{"compound": "Pt3Se4Te2", "space_group": "C2/m", "method": "optB88-vdW", "average volume per atom [Å³ per atom]": 24.0}
{"compound": "monoclinic LaGaSe2", "space_group": "No. 4", "system": "at 1 GPa", "method": "HSE06 hybrid DFT", "average volume per atom [Å³ per atom]": 24.6}
{"compound": "MgHg3Te4", "space_group": "P-43m", "method": "DFT-LDA", "average volume per atom [Å³ per atom]": 33.3}
{"compound": "orthorhombic Be2CdSe2Te", "space_group": "No. 36", "method": "r2SCAN meta-GGA", "average volume per atom [Å³ per atom]": 22.1}
{"compound": "rhombohedral BaNi3", "space_group": "No. 166", "system": "-1% uniaxial strain along [0001]", "method": "OFR2", "average volume per atom [Å³ per atom]": 18.6}
{"compound": "tetragonal Ba2MgS2Br2", "space_group": "No. 139", "method": "r2SCAN0", "average volume per atom [Å³ per atom]": 29.1}
{"compound": "orthorhombic In3GaSbAs3", "space_group": "No. 38", "method": "DFT (PBEsol)", "average volume per atom [Å³ per atom]": 28.3}
{"compound": "orthorhombic CdP2", "space_group": "No. 33", "system": "-1.5% uniaxial strain along [010]", "method": "PET-OMat-S+D3(BJ) (machine-learned potential)", "average volume per atom [Å³ per atom]": 22.8, "measured": "unstrained CdP2 (Pna21): volume 23.07 Å³/atom (diffraction)"}
{"compound": "rhombohedral TaW4", "space_group": "No. 166", "system": "+2% biaxial strain in the (11-20) plane", "method": "HISS", "average volume per atom [Å³ per atom]": 16.4}
{"compound": "AuCu", "space_group": "P213", "method": "PET-MAD-S 1.6 (machine-learned potential)", "average volume per atom [Å³ per atom]": 15.0, "measured": "AuCu (P4/mmm): volume 14.39 Å³/atom (diffraction)"}
{"compound": "monoclinic NbZn", "space_group": "No. 11", "method": "PET-MAD-S 1.6 (machine-learned potential)", "average volume per atom [Å³ per atom]": 16.1}
{"compound": "trigonal TiSTe", "space_group": "No. 164", "method": "r2SCAN+rVV10", "average volume per atom [Å³ per atom]": 22.9}
{"compound": "AlB3P4", "space_group": "R3m", "method": "SCAN+rVV10", "average volume per atom [Å³ per atom]": 13.5}
{"compound": "hexagonal SrBaNI", "space_group": "No. 186", "method": "DFT (PBEsol)", "average volume per atom [Å³ per atom]": 28.2}
{"compound": "tetragonal Ba2HfSe4", "space_group": "No. 139", "system": "+0.5% biaxial strain in the (001) plane", "method": "mBEEF", "average volume per atom [Å³ per atom]": 31.5}
{"compound": "orthorhombic ZrPt2In", "space_group": "No. 47", "method": "DFT (PBEsol)", "average volume per atom [Å³ per atom]": 18.1}
{"compound": "tetragonal CsBe4P3", "space_group": "No. 123", "system": "at 4 GPa", "method": "DFT-LDA", "average volume per atom [Å³ per atom]": 15.0}
{"compound": "cubic Na3AgF3Br", "space_group": "No. 221", "method": "HSE06 hybrid DFT", "average volume per atom [Å³ per atom]": 17.6}
{"compound": "trigonal EuMn2Sb2", "space_group": "No. 156", "method": "AM05+U", "average volume per atom [Å³ per atom]": 25.4, "measured": "EuMn2Sb2 (P-3m1): volume 27.71 Å³/atom (diffraction)"}
{"compound": "NbWRu6Si4", "space_group": "I4/mmm", "method": "optPBE-vdW", "average volume per atom [Å³ per atom]": 13.7}
{"compound": "hexagonal Al", "space_group": "No. 189", "method": "PET-OMAD-S (machine-learned potential)", "average volume per atom [Å³ per atom]": 16.5, "measured": "Al (Fm-3m): volume 16.60 Å³/atom (diffraction)"}
{"compound": "LiBaScSb2", "space_group": "I-4m2", "method": "HSE06 hybrid DFT", "average volume per atom [Å³ per atom]": 30.1}
{"compound": "orthorhombic GaIn4P2As3", "space_group": "No. 44", "system": "+2% biaxial strain in the (001) plane", "method": "SevenNet-l3i5+D3(BJ) (machine-learned potential)", "average volume per atom [Å³ per atom]": 26.6}
{"compound": "monoclinic Cu2ZnSnO4", "space_group": "No. 12", "method": "rigid-ion Morse (force field)", "average volume per atom [Å³ per atom]": 12.2}